First-principles data

Q: What does PET-OMat-S (machine-learned potential) give for RuCoNiSi6 [P3m1]?
A: The bulk modulus B_0 is 151 GPa.

Q: What does r2SCAN give for fcc nickel?
A: The bulk modulus B_0 is 215 GPa.
In the lab, it shows a bulk modulus of 187.6 GPa (0 K).

Q: What does PBE give for simple cubic Bi [Pm-3m]?
A: The bulk modulus B_0 is 46 GPa.
In experiments on Bi (R-3m), the bulk modulus is 31.3 GPa (293 K).

Q: What does SevenNet-0 (machine-learned potential) give for zinc-blende gallium mononitride [F-43m]?
A: The bulk modulus B_0 is 183 GPa.
In the lab, GaN (P63mc) shows a bulk modulus of 210 GPa (isotropic average of measured elastic constants).

Q: What does PBEsol give for chromium diboride [P63/mmc] (on the lattice of WB2)?
A: The bulk modulus B_0 is 138 GPa.
Measurements on unstrained CrB2 (P6/mmm) find a bulk modulus of 240.2 GPa (single crystal, 300 K, rectangular parallelepiped resonance).

Task: estimate the MACE-MPA-0 (machine-learned potential) result for Ti12In2TlSn [P-6m2].
Answer: bulk modulus B_0 111 GPa

Task: estimate the MACE-MPA-0 (machine-learned potential) result for triiron silicide [Pm-3m].
Answer: bulk modulus B_0 173 GPa

Q: What does PET-OMat-S (machine-learned potential) give for WO2Te [P4/mmm]?
A: The bulk modulus B_0 is 93 GPa.

Task: estimate the PBE result for NaCl-type thallium monobromide.
Answer: bulk modulus B_0 16 GPa
In experiments on TlBr (Pm-3m), the bulk modulus is 22.46 GPa.

Q: What does PET-OMat-S (machine-learned potential) give for Pb2ZrTiO6 [P4/mmm]?
A: The bulk modulus B_0 is 161 GPa.
Experimentally, PbZr0.5Ti0.5O3 (alloy) has a bulk modulus of 76 GPa (ceramic, sample possibly porous).

Task: estimate the MACE-MPA-0 (machine-learned potential) result for PdCuSnBi [P3m1].
Answer: bulk modulus B_0 74 GPa

Task: estimate the MACE-MPA-0 (machine-learned potential) result for Ga2InAlSb4 [P3m1].
Answer: bulk modulus B_0 47 GPa